* Sn$_{2}$Ge$_{2}$H, two-dimensional crystal, F-terminated in place of the outermost H: r²SCAN+rVV10 electron affinity 7.4 eV
* monoclinic dicopper tin trisulfide(010) slab, 5.7 Å thick film: SCAN electron affinity 5.0 eV
* SnSSe [Imma], (110) surface, 10.6 Å film: DFT (LDA) electron affinity 5.5 eV
* Zn$_{2}$PBr [R3m], two-dimensional crystal, 4-layer: DFT (r2SCAN) (remark: doubtful) electron affinity 3.8 eV
* Ga2PSb [R3m], (11-20) surface, 4.1 Å film: r²SCAN+D3(BJ)-ATM electron affinity 3.7 eV
* strontium fluoride, slab model of the (110) surface, ~8 Å thick, outermost Sr replaced by Ba: DFT (PBEsol) (remark: doubtful) electron affinity 0.7 eV
* AlGa$_{3}$Te$_{4}$, two-dimensional crystal: PBE0@PBE electron affinity 3.3 eV
* Sn₃TeSSe₄, nanosheet: DFT (PBE) (remark: doubtful) electron affinity 5.2 eV
* Zn$_{2}$SeTe(11-20) slab [P3m1], 8.3 Å thick film: DFT (PBEsol) electron affinity 3.6 eV
* InGaAlP$_{3}$(11-20) slab [P3m1], 4.0 Å thick film: DFT (LDA) electron affinity 4.0 eV
* HCdOCl(11-20) slab [P6$_{3}$mc], 5.5 Å thick film: DFT (LDA) electron affinity 4.8 eV
* rhombohedral germanium telluride(11-20) slab, 4.2 Å thick film: DFT (PBEsol) electron affinity 4.1 eV; vs observed: GeTe (R3m): electron affinity 4.2 eV (2e+20 carriers per cm³, from Al-Al2O3-GeTe junction, tunnelling)
* Ge$_{4}$H, two-dimensional crystal: DFT (PBE) electron affinity 4.1 eV
* CdInAlO$_{4}$(11-20) slab [R3m], 5.0 Å thick film: DFT (PBEsol) electron affinity 4.7 eV
* epsilon-indium monoselenide [P-6m2], two-dimensional crystal, 1-layer slab: HSEsol electron affinity 4.2 eV; vs observed: InSe (layered, R3m): electron affinity 4.45 eV (few layers)
* Sr$_{2}$HfZrO$_{6}$(100) slab [I4/m], 8.6 Å thick film: PW91 electron affinity 1.7 eV